DFT results

When ScNbO4 (space group P-4m2) is calculated with DFT (LDA) (remark: doubtful), the electron effective mass m* is 0.57 m_e. We ran DFT-PBEsol on rhombohedral La2FeAlO6 (space group R-3, No. 148) (remark: doubtful: it includes the strain energy of another functional's geometry) and found that its ΔE_f is -2.87 eV/atom. We ran vdW-DF on Nb2Mo2CP3 (space group P3m1) and found that its atomic volume is 14.7 Å³/atom. We ran CHGNet 0.3.0 (machine-learned potential) on La2SO6 (space group C2/c) (+1.6% biaxial strain in the (010) plane) and found that its atomic volume is 14.1 Å³/atom. When rutile HfO2 (space group P42/mnm) (-3% uniaxial strain along [100]) is calculated with CHGNet 0.3.0 (machine-learned potential), the ΔE vs. the undeformed cell is 4.192 meV/atom and the uniaxial tensile stress (negative in compression) is -3.372 GPa. When tetragonal ZrTiN2 (space group P4/mmm, No. 123) is calculated with optB88-vdW, the N(E) within ~0.2 eV of E_F is 0.438 states/eV per atom, the avg. Fermi velocity v_F is 6.944 10⁵ m/s, the Voigt–Reuss–Hill shear modulus is 162.6 GPa, the polycrystalline Young's modulus (Hill) is 402.7 GPa, the C11 is 463.0 GPa and the C12 is 189.1 GPa. When SnMoS4 (space group P-6m2) is calculated with PBE+D3(BJ) (remark: without LO-TO splitting), the top zone-centre optical mode is 425 cm-1. When a 2D form of Sb2SeTe2 is calculated with DFT-HSE06, the calculated energy gap is 1.10 eV. When orthorhombic Mg2ScV (space group Pmmm, No. 47) (in the ferromagnetic phase) is calculated with DFT-PBE, the bulk modulus is 56 GPa. When monoclinic Ge2STe (space group Cm, No. 8) ((100) in-plane biaxial strain of -0.75%) is calculated with GW (G0W0@PBE), the calculated minimum direct energy gap is 0.505 eV. Experiment gives unstrained Fe3PO7 (rhombohedral, non-centrosymmetric, R3m) an ordered moment of 4.3 μB (powder, for Fe). When grattarolaite (Fe3PO7) (+2.4% biaxial strain in (0001), no Poisson relaxation) is calculated with LDA+U (remark: not the ground state), the harmonic average of the effective mass of holes over crystal directions is 2.229 m_e and the highest spin moment of any atom is 4.286 μ_B. When tetragonal LiAgCl2 (space group P4/mmm, No. 123) is calculated with rev-vdW-DF2, the ΔE_f is -1.23 eV/atom. We ran DFT-PBEsol on TaC (space group F-43m) (+2.25% shear strain between [001] and [110]) and found that its lowest q = 0 optical phonon frequency ν_opt (minus sign if imaginary) is 635.7 cm-1. We ran DFT-PBEsol on CuAu-ordered AgInSe2 (space group P-4m2) (+1.5% biaxial strain in the (110) plane) and found that its ε_⊥ (normal to the (110) plane) is -2.350 %. We ran DFT-PBEsol on orthorhombic CaVAsBr (space group Pmm2, No. 25) and found that its net magnetization is 0.75 Bohr magnetons per atom. When TlBiO3 (space group Pm-3m) is calculated with PW91, the N(E) within ~0.2 eV of E_F is 0.412 states/eV per atom. When rhombohedral Li4CaCdGe2 (space group R-3m, No. 166) is calculated with DFT-PBE, the atomic volume is 18.1 Å³/atom. When trigonal HfSiC2 (space group P3m1, No. 156) is calculated with DFT-PBE, the calculated minimum direct energy gap is 1.198 eV. We ran DFT-PBEsol on monoclinic CsRbGe2Cl6 (space group Pm, No. 6) and found that its density ρ is 3.021 g/cc, its average nearest-neighbor distance is 2.543 Å, its cell length a is 5.853 Å, its length of lattice vector b is 7.034 Å, its unit cell dimension c is 8.025 Å and its β (conventional cell) is 106.5 °. When AgInSn (space group Cm) is calculated with RPBE, the N(E) within ~0.2 eV of E_F is 0.432 states/eV per atom. When orthorhombic CoPtPdAg (space group Pmmm, No. 47) is calculated with DFT-r2SCAN, the net magnetization is 0.69 Bohr magnetons per atom. When C15 NbCr2 (space group Fd-3m) (+1.2% biaxial strain in the (001) plane) is calculated with PET-OMAD-S (machine-learned potential), the ΔE vs. the undeformed cell is 1.382 meV/atom and the avg. in-plane stress (+ = tension) is 1.434 GPa. We ran DFT-PBEsol on cubic Sn2CdIn (space group Fm-3m, No. 225) (remark: doubtful: it includes the strain energy of another functional's geometry) and found that its ΔE_f is 0.09 eV/atom. When Ruddlesden–Popper Ba3Zr2O7 is calculated with optB88-vdW, the electron effective mass m* is 0.52 m_e.